Simulation summary

[PBEsol on HSE06 bands with spin–orbit coupling] SnPtS4 (tin platinum sulfide) (P-3m1), +4.5% uniaxial strain along [1-100]: mean mobility of electrons over crystal directions at room temperature = 115.6 cm²/(V s), μe along the stress axis at room temperature = 155.5 cm²/(V s), average μe perpendicular to the stress direction at room temperature = 95.68 cm²/(V s), direction-averaged hole drift mobility at room temperature = 28.47 cm²/(V s), μh along the stress axis at room temperature = 17.64 cm²/(V s), average hole mobility perpendicular to the stress at room temperature = 33.89 cm²/(V s)
[vdW-DF2] AuAl intermetallic (P63/mmc): cell volume per atom = 20.8 Å3/atom
[optB88-vdW] kesterite SnCu2MgSe4: cell volume per atom = 25.3 Å3/atom
[PET-OMAD-S (machine-learned potential)] MoO3 (molybdenum oxide) (Pbcm): cell volume per atom = 14.0 Å3/atom [experimental value: MoO3 (Pnma): volume = 12.69 Å³/atom (diffraction)]
[HSE06] Hf2ZrRuN4 (hafnium zirconium ruthenium nitride) (P4mm): computed band gap Eg = 0.00 eV
[GAM] TaWMoAs3 (tantalum tungsten molybdenum arsenide) (R3) (remark: doubtful: it relaxed to a cell whose proportions differ from the given one's by over 8%): density of electronic states g(E) within roughly 0.2 eV on either side of the Fermi level = 0.593 states/eV per atom
[HSE06] ZnK2RbCsP2 (R3m): computed band gap Eg = 1.39 eV
[MVS] CrB4 (chromium boride) (Immm), +1.6% uniaxial strain along [100]: computed band gap Eg = 0.00 eV
[r2SCAN] HgCd2S2Te (Imm2): min. optical phonon freq. at Γ (imag. as negative) = 27.48 cm⁻¹
[PBEsol] AlGa3P2AsSb (Pmm2): cell volume per atom = 22.7 Å3/atom
[PET-MAD-S 1.6 (machine-learned potential)] Al6P2As3Sb (P3m1): cell volume per atom = 23.1 Å3/atom
[PBEsol] HfRuRhGa intermetallic (F-43m): ΔHf = -0.83 eV atom⁻¹
[Stillinger-Weber (force field)] Zn5CdS5Se (P3m1): cell volume per atom = 21.1 Å3/atom
[BEEF-vdW] AgSc2In intermetallic (P4/mmm): density of electronic states g(E) within roughly 0.2 eV on either side of the Fermi level = 1.157 states/eV per atom
[PET-OMat-S (machine-learned potential)] AlYSn2 intermetallic (I4/mmm) (remark: without LO-TO splitting): top zone-centre optical mode = 212 cm⁻¹
[PET-MAD-S 1.6 (machine-learned potential)] RaAs2O6 (P-31m) (remark: without LO-TO splitting): top zone-centre optical mode = 712 cm⁻¹
[r2SCAN+rVV10] CoPdNi4 intermetallic (Cmmm), +1.5% biaxial strain in the (001) plane: total magnetic moment per atom = 0.89 μB per atom
[HSE06] HfMoNiSi2 (hafnium molybdenum nickel silicide) (I-4m2): ΔHf = -0.45 eV atom⁻¹
[r2SCAN] SiZr2TiO8 (Cmm2): ΔHf = -3.29 eV atom⁻¹
[MACE-MPA-0 (machine-learned potential)] Y2FeZnO6 (R-3), on the lattice of La2FeZnO6 (remark: without LO-TO splitting): top zone-centre optical mode = 473 cm⁻¹
[PBEsol] ZnLi3 intermetallic (I4/mmm), on the lattice of ZnAl3: ρph(300 K) in the ab plane = 12.31 μΩ cm, e-ph resistivity at room temperature (I ∥ c) = 12.99 μΩ cm, λ = 0.495, average distance an electron travels between collisions at room temperature = 7.738 nm
[HSE06] Sr3GeO (Imma): electron band mass = 0.13 m0
[AM05] L12 Fe3Pt (Pm-3m): cell volume per atom = 12.3 Å3/atom [experimental value: volume = 12.97 Å³/atom (diffraction)]
[PBEsol] FrYS2 (francium yttrium sulfide) (P63/mmc): electron band mass = 0.46 m0
[r2SCAN] LaO2 (Amm2): cell volume per atom = 15.5 Å3/atom
[vdW-DF2] Cs2RbInF4 (P2/m) (remark: doubtful): reciprocal of the direction-averaged inverse hole effective mass = 1.817 m0
[vdW-DF-cx] Ba2Au3Si (barium gold silicide) (Pmm2) (remark: doubtful: it includes the strain energy of another functional's geometry): ΔHf = -0.65 eV atom⁻¹
[PBEsol] Rb2HOBr (P21/m), -1% uniaxial strain along [001]: computed direct band gap = 3.458 eV
[HSE06+D3(BJ)] Ca2CdI6 (calcium cadmium iodide) (C2/m): cell volume per atom = 36.8 Å3/atom
[LDA] MoNb intermetallic (Fd-3m), on the lattice of TaNb (remark: doubtful): average band velocity magnitude at EF = 6.770 10⁵ m/s
[PBEsol on HSE06 bands with spin–orbit coupling] MgZn2O3 (magnesium zinc oxide) (Imm2): mean mobility of electrons over crystal directions at room temperature = 222.4 cm²/(V s)
[HSE06] Pb4SrSe4S (Immm): reciprocal of the direction-averaged inverse hole effective mass = 0.191 m0, Hill-averaged shear modulus GH = 28.30 GPa, modulus of elasticity (Hill average) = 71.58 GPa, highest zone-center phonon frequency of the computed cell = 189.9 cm⁻¹, ΔE_mix vs. Immm SrPb4Se5 and Immm SrPb4S5 = 1.991 meV per atom, ν_VRH = 0.265